- BaZnO2 (1 0 0) [Pna2_1], 15.8 Å thick film: HISS E_vac − E_VBM 4.05 eV
- CoNiCu4 (11-20) [P3m1], 6.2 Å thick film: hybrid DFT (HSE06) (remark: doubtful: it includes the strain energy of another functional's geometry) E_surf 1.49 J m-2
- SrRuP (1 0 0) [P4/nmm], 10.0 Å thick film: DFT-PBEsol work function 3.36 eV
- MgAu5As [P4/mmm], Vac_Au^0 defect (10-fold site), 28-atom supercell, referenced to the pure elements: DFT (LDA) (remark: doubtful: it includes the strain energy of another functional's geometry) ΔEf 0.91 eV
- YGe [Pnma], Al_Ge defect, 1-in-16 replacement: DFT-PBEsol ΔE_sub 0.87 eV
- Cs2La2SSe3 [P3m1], As substituting for Se (site 2 of 3), 16.7% As: SCAN+rVV10 total spin magnetic moment of the cell 1 μB, maximum local spin moment 0.397 μB
- kesterite Cu2ZnSnSe4, Ir_Sn defect, 20% Ir doping: DFT (r2SCAN) unit-cell edge length a 5.666 Å, c lattice constant 11.34 Å, doped-site bond distance d_avg, averaged over the 4 nearest neighbours 2.393 Å, relative change in mean atomic volume -1.556 %
- Sr2PdAg [P4/mmm], La_Sr defect, 1-in-16 replacement: DFT (r2SCAN) ΔE_sub -0.33 eV
- Ti2C (11-20) [P-3m1], 9.1 Å thick film: DFT (r2SCAN) work function 3.27 eV
- NiCu5Al2 [P4/mmm], neutral Al-on-Cu antisite (next to 4 Al, 6 Cu and 2 Ni), 32-atom cell: DFT (r2SCAN) average outward relaxation of the first-neighbor shell around the defect 0.015 Å, maximum atomic displacement in the host lattice 0.129 Å
- Ce4Rh12Si [Im-3m], Vac_Rh^0 defect (12-fold site), 34 atoms per supercell: hybrid DFT (HSE06) mean density of states in a window of roughly ±0.4 eV centred on EF 0.646 states/eV per atom
- fcc Rh, substitutional vanadium dopant, 3.7% V doping: vdW-DF3-opt2 mean density of states in a window of roughly ±0.4 eV centred on EF 1.269 states/eV per atom
- NaO4I [C2/c], Ca_Na defect, 1-in-4 replacement: SCAN calculated widest band gap in the vicinity of the Fermi level 2.192 eV, calculated E_gap (HOMO-LUMO) 0.000 eV
- V5Cr [P6_3/mmc]: DFT-PBEsol elastic stiffness constant C33 300.7 GPa, elastic stiffness constant C44 70.94 GPa, ν (Hill average) 0.332, polycrystalline longitudinal sound velocity 6.861 km s⁻¹, polycrystalline shear wave velocity 3.438 km s⁻¹, ΘD (elastic) 487.7 K
- A15 Mo3Ge [Pm-3n], Y substituting for Mo, 1 in 24: hybrid DFT (HSE06) mean density of states in a window of roughly ±0.4 eV centred on EF 0.398 states/eV per atom
- Ba2In2O5 [C2/m]: WC electron effective mass m* 0.28 m₀
- BaSi2 [P6/mmm]: r2SCAN+SOC heat of formation -0.39 eV per atom; vs measured: BaSi2 (Pnma): formation enthalpy = -140 kJ/mol (powder, Knudsen effusion vapour pressures)
- La3Au2Si4 [C2/m], (110) surface, 7.9 Å film: DFT (LDA) calculated band gap Eg 0.00 eV
- Hf3Zr2TaN6 [P3m1], S_N defect (site 5 of 6), 1-in-24 replacement: vdW-DF3-opt2 mean density of states in a window of roughly ±0.4 eV centred on EF 0.289 states/eV per atom
- TaNb2O6 (0 0 1) [P4_2/mnm], 4.4 Å thick film: DFT (r2SCAN) mean nearest-neighbor separation 1.964 Å, separation of the film's two opposite outermost atomic planes 2.710 Å, shortest interatomic distance 1.942 Å
- YInV2O8 (1 0 0) [I-4m2], 3.5 Å thick film: hybrid DFT (HSE06) E_vac − E_VBM 8.27 eV
- Sc2Zn2Sn (1 0 0) [P4/mbm], 10.2 Å thick film: DFT (LDA) work function 3.66 eV
- Cu3AsSe4 [Pmn2_1]: DFT (r2SCAN) cell volume per atom 21.3 Å³/atom
- TiWCu, film with its surfaces parallel to the (100) planes, around 8 Å in thickness, indices relative to the ordered structure's axes: hybrid DFT (HSE06) work function 3.80 eV